* B1 CaTe: vdW-DF-cx elastic constant C33 94.4 GPa, elastic constant C44 18.8 GPa, elastic constant C66 18.8 GPa
* SnF4 (I4/mmm): r2SCAN meta-GGA volume 13.0 Å³/atom; vs expt.: volume = 13.01 Å³/atom (diffraction)
* BaIn2O4 (P21/c), on the r2SCAN structure: HSE06 hybrid DFT theoretical least direct gap 2.71 eV; vs expt.: band gap = 2.8 eV (monoclinic, powder, diffuse reflectance)
* 2H-SnS2 (P-3m1): DFT (PBEsol) lattice constant a 3.651 Å, lattice constant c 6.071 Å; vs expt.: a = 3.643 Å (CdI2 type, single crystal)
* ferruccite (NaBF4) (Cmcm): optB86b-vdW theoretical band gap 8.10 eV
* B20 FeSi, geometry optimized with r2SCAN: PBEsol with its own U and V (remark: with U alone) spin moment of Fe 2.24 μB
* double perovskite Ca2AlTaO6: HSEsol (remark: of the electrons alone, at long wavelengths) refractive index 1.96, birefringence 0.0127
* ZnWO4 (P2/c): HSE06+D3 static permittivity 17.0; vs expt.: static permittivity = 16.6
* Ni3V2O8 (Cmce): BEEF-vdW net moment 0.15 μB/atom
* BaCu2GeS4 (P3_121): revPBE theoretical band gap 0.87 eV; vs expt.: band gap = 2.49 eV (UV-vis diffuse reflectance)
* fluorite-type HgF2: r2SCAN, corrected for spin-orbit coupling energy of formation -1.59 eV/atom; vs expt.: formation enthalpy = -105 kcal/mol, or -1.52 eV/atom (298 K)
* Nd4InSbS9 (P43212), on the r2SCAN structure: G0W0 from HSE06 (remark: 4f levels left out) theoretical band gap 3.72 eV; vs expt.: Nd4InSbS9 (tetragonal): band gap = 2.12 eV
* TlPbI3 (Cmcm), at the r2SCAN+rVV10 geometry: r2SCANh theoretical band gap 2.94 eV; vs expt.: band gap = 2.25 eV (single crystal)
* CsSCN (Pnma): optB88-vdW bulk modulus 16 GPa; vs expt.: bulk modulus = 13.2 GPa (adiabatic)
* Cd4P2I3 (Pbca): DFT (PBE) energy of formation -0.35 eV/atom
* PbO (P4/nmm): r2SCAN+D4 volume 20.3 Å³/atom; vs expt.: volume = 19.68 Å³/atom (77 K, diffraction)
* chalcopyrite ZnGeAs2, geometry optimized with r2SCAN: CAM-B3LYP theoretical least direct gap 3.18 eV; vs expt.: band gap = 1.15 eV (chalcopyrite, at Γ)
* PdH (Fm-3m): DFT (PBEsol) energy of formation -0.16 eV/atom
* trirutile CoTa2O6, at the r2SCAN+rVV10 geometry: HSE06 hybrid DFT (remark: on the structure from r²SCAN+rVV10, of the electrons alone, at long wavelengths) refractive index 2.20, birefringence 0.0798
* CsCl-type TlBr: B3LYP isotropic shear modulus 5.09 GPa, isotropic Young's modulus 13.9 GPa, isotropic Poisson's ratio 0.367, elastic constant C11 34.0 GPa, elastic constant C12 9.2 GPa, elastic constant C13 9.2 GPa; vs expt.: shear modulus = 8.9 GPa, Young's modulus = 23 GPa, Poisson's ratio = 0.33, C11 = 37.8 GPa (cubic, single crystal, 293 K), C12 = 14.58 GPa (cubic, single crystal, 298 K)
* zinc-blende GaAs: B3LYP lattice constant a 5.763 Å; vs expt.: a = 5.65 Å (unstrained)
* perovskite YbFeO3: r2SCAN+D4 lattice constant a 5.551 Å, lattice constant b 7.521 Å, lattice constant c 5.208 Å; vs expt.: a = 5.557, b = 7.57, c = 5.233 Å (diffraction, on the paper's own axes)
* orthorhombic Sb2Se3: revPBE (remark: it relaxed far from the starting structure) electronic permittivity 8.83; vs expt.: electronic permittivity = 15.1 (Sb2S3 type, single crystal, along c, 300 K, infrared reflectivity)
* CsLu7Se11 (Cmce): r2SCAN0 theoretical least direct gap 3.41 eV